compound; space group; case; theory; remark; result; experimental value
FeCoO₂; P2/m; -; GGA-PBEsol; -; volume 9.0 Å³/atom; -
GeSn₄C; Imm2; -; r²SCAN; doubtful: it includes the strain energy of another functional's geometry; enthalpy of formation 0.63 eV atom⁻¹; -
SiSn; Fm3̄m; biaxial ε_∥ = +1.5%, (001) plane; GGA-PBE; without LO-TO splitting; highest phonon wavenumber at q = 0 (without LO–TO splitting) 194 1/cm; -
In₂AsP; P4̄m2; -; PET-OMat-S+D3(BJ) (machine-learned potential); without LO-TO splitting; highest phonon wavenumber at q = 0 (without LO–TO splitting) 296 1/cm; -
hcp Au; P6₃/mmc; biaxial ε_∥ = -0.5%, (112̄0) plane; GGA-PBE; -; min. optical phonon freq. at Γ (imag. as negative) 37.28 1/cm; -
TiPtSe₄; P2/m; -; rVV10; without LO-TO splitting; highest phonon wavenumber at q = 0 (without LO–TO splitting) 239 1/cm; -
Sn₂Sb₂Se₅; Cm; uniaxial [100] strain of -3%; r²SCAN; -; "a-axis length 12.82 Å; b-axis length 5.871 Å; c-axis length 9.206 Å; ρ_calc 5.708 g/cc; average nearest-neighbor distance 2.743 Å; smallest first-neighbour distance of selenium 2.673 Å"; -
Al₃Si₆N₁₁; P4bm; -; PET-OMAD-S (machine-learned potential); -; min. optical phonon freq. at Γ (imag. as negative) -221.1 1/cm; -
MgZn4O5; R3m; +1.5% biaxial strain in the (0001) plane; MACE-MPA-0+D3(BJ) (machine-learned potential); -; "ΔE vs. the undeformed cell 4.125 meV atom⁻¹; average in-plane stress (σ_xx + σ_yy)/2 (tensile > 0) 3.590 GPa"; -
Ta₃VO₁₀; Pm; under 6 GPa; WC; -; theoretical band gap 1.29 eV; -
InGa₃S₄; P3m1; -; PET-MAD-S 1.6+D3(BJ) (machine-learned potential); -; elastic stiffness constant C44 11.03 GPa; -
galena (PbS); Fm-3m; -; GW (G0W0 from PBE); -; theoretical band gap 0.63 eV; band gap 0.4 eV (bulk)
CoCu₂; P3̄m1; under 4 GPa; GGA-PBEsol; -; theoretical band gap 0.00 eV; -
Mg₅S₄Te; I4̄m2; -; PET-OMat-S (machine-learned potential); -; volume 25.1 Å³/atom; -
ReMoO₆; P4/mmm; biaxial ε_∥ = -2%, (001) plane; r²SCAN; -; volume 12.9 Å³/atom; -
ZrTi₂Zn₂Sn₂; Fmmm; -; LDA; -; volume 17.4 Å³/atom; -
Al₂PAs; R3m; -; PET-OMAD-S (machine-learned potential); -; "elastic stiffness constant C44 33.96 GPa; Poisson's ratio (Voigt–Reuss–Hill average) 0.282; Vickers hardness predicted by an empirical model 5.844 GPa; polycrystalline longitudinal sound velocity 6.442 km/s; polycrystalline shear wave velocity 3.552 km/s; Debye characteristic temperature from elastic data 422.9 K"; -
Mn₃Sn; P6₃/mmc; -; r2SCAN+rVV10; -; net magnetization 2.08 μ_B/atom; -
TiP; Fm3̄m; -; GGA-PBEsol; -; bulk modulus B_0 148 GPa; -
Fe₅Ni; R3̄m; biaxial ε_∥ = +0.8%, (112̄0) plane; GGA-PBE; -; net magnetization 2.30 μ_B/atom; -
SnRuSe₄; Cmmm; -; MACE-MPA-0 (machine-learned potential); -; volume 25.6 Å³/atom; -
In₂NAs; Pmn2₁; biaxial ε_∥ = +1.2%, (001) plane; GGA-PBE; without LO-TO splitting; highest phonon wavenumber at q = 0 (without LO–TO splitting) 456 1/cm; -
LaYO₃; P3m1; -; GGA-PBEsol; -; average electron effective mass 0.96 m_0; -
MoSiC₂; P3m1; uniaxial [0001] strain of +3%; LDA; -; min. optical phonon freq. at Γ (imag. as negative) 159.3 1/cm; -
Pb₂FeBiO₆; P4/mmm; cell parameters taken from Pb₂FeNbO₆; LAK; -; "density of states within about 0.2 eV of the Fermi energy 0.107 states/eV per atom; spin polarization ratio near the Fermi energy 64.94 %; highest spin moment of any atom 3.953 μB"; -
Na₃Sb; Pmm2; under 4 GPa; GGA-PBEsol; -; volume 23.9 Å³/atom; Na3Sb (P63/mmc) at ambient pressure: volume 29.48 Å³/atom (diffraction)
ScTaP₂; P3̄m1; -; PET-MAD-S 1.6 (machine-learned potential); -; volume 17.5 Å³/atom; -
GeSi₂O₆; C222; -; HSE06@PBE; -; theoretical E_g (direct) 6.621 eV; -
TiPdSi₂; Pmc2₁; biaxial ε_∥ = -1.5%, (001) plane; PET-OMat-S (machine-learned potential); -; "ΔE vs. the undeformed cell 3.827 meV atom⁻¹; average in-plane stress (σ_xx + σ_yy)/2 (tensile > 0) -2.658 GPa"; -
In₂AlGaAs₄; P3m1; -; MACE-MPA-0 (machine-learned potential); -; volume 26.6 Å³/atom; -
TiNbV₂N₄; P3m1; biaxial ε_∥ = -4.5%, (0001) plane; LDA; -; "density of states within about 0.2 eV of the Fermi energy 0.559 states/eV per atom; ΔE vs. the undeformed cell 93.74 meV atom⁻¹; average in-plane stress (σ_xx + σ_yy)/2 (tensile > 0) -10.09 GPa"; -
SiO2; C2221; +2% biaxial strain in the (001) plane; BKS (force field); -; "ΔE vs. the undeformed cell 2.760 meV atom⁻¹; average in-plane stress (σ_xx + σ_yy)/2 (tensile > 0) 1.774 GPa"; -